Nb₃VAu₂ in Pm / GGA-PBEsol / volume 16.5 Å³ per atom
C14H14N4O6 in P-1, +2.4% uniaxial strain along [010] / r2SCAN+D3(BJ) / volume 8.7 Å³ per atom [experiment: unstrained C14H14N4O6 (P-1): volume 9.58 Å³/atom (150 K, diffraction)]
MgHg₂Zn₃Se₆ in Cm / PET-OMAD-S (machine-learned potential) / volume 25.0 Å³ per atom
C₈H₁₀ in P2₁/c, at 3 GPa / rVV10 / volume 7.3 Å³ per atom [experiment: C8H10 (P21/c) at ambient pressure: volume 9.18 Å³/atom (160 K, diffraction)]
CaPt₂AlSn in P4/nmm / AM05 / volume 19.9 Å³ per atom
β-GaSe in P6₃/mmc, +1% uniaxial strain along [11-20] / r2SCAN+D3(BJ) / volume 24.7 Å³ per atom [experiment: unstrained GaSe (P63/mmc): volume 24.13 Å³/atom (diffraction)]
Ga₄Al₃P₂As₅ in Imm2, at 1 GPa / GGA-PBEsol / volume 21.7 Å³ per atom
SrAu₂SnSe₄ in I222 / r²SCAN / volume 28.8 Å³ per atom
BaCaTi₂O₆ in Pmm2 / GGA-PBEsol / volume 12.1 Å³ per atom
KIBr₂ in R3̄m / HSE / volume 50.1 Å³ per atom
Fe₃C in R3̄c / PET-OMat-S (machine-learned potential) / volume 10.1 Å³ per atom [experiment: Fe3C (Pnma): volume 9.69 Å³/atom (280 K, diffraction)]
CsAgRuCl6 in P312 / r²SCAN / volume 32.6 Å³ per atom
Cd₃STe₂ in Imm2 / GGA-PBEsol / volume 30.8 Å³ per atom
Zr₅Ta in P6̄2m / r²SCAN / volume 22.5 Å³ per atom
Mg4VO5 in I4/m, spins parallel / r2SCAN-L / volume 9.4 Å³ per atom
ordered InAs₀.₅Sb₀.₅ in Cm / MACE-MPA-0 (machine-learned potential) / volume 32.9 Å³ per atom
Pb₆SnO₈ in Fm3̄m / GGA-PBEsol / volume 17.8 Å³ per atom
Hg3Cd3SSe5 in P3m1 / Stillinger-Weber (force field) / volume 27.4 Å³ per atom
BaCr₂O₅ in Pmmn, +1.5% uniaxial strain along [001] / r2SCAN+rVV10 / volume 13.8 Å³ per atom
CoNi₈CuSn₂ in P3m1 / MACE-MPA-0 (machine-learned potential) / volume 12.5 Å³ per atom
NpNi2Ge2 in P4/mmm, +0.5% uniaxial strain along [001] / SevenNet-l3i5 (machine-learned potential) / volume 16.3 Å³ per atom
CaEuFe₄Si₄ in Cmmm / r²SCAN (remark: doubtful: it relaxed to a cell whose proportions differ from the given one's by over 8%) / volume 15.9 Å³ per atom
kesterite-type Cu₂ZnGeTe₄, +1% uniaxial strain along [001] / r²SCAN / volume 27.3 Å³ per atom
FeCo3Si2 in Cm, Cm order with 38% unlike pairs / GGA-PBEsol / volume 10.5 Å³ per atom